| Crystal | Space group | Functional | V/N [Å3/atom] | lab value |
|---|---|---|---|---|
| NiAs-type RhBi | - | r2SCAN | 21.1 | volume 20.55 Å³/atom (diffraction) |
| Mg2Zn3O5 (magnesium zinc oxide) | #160 | LDA | 11.6 | - |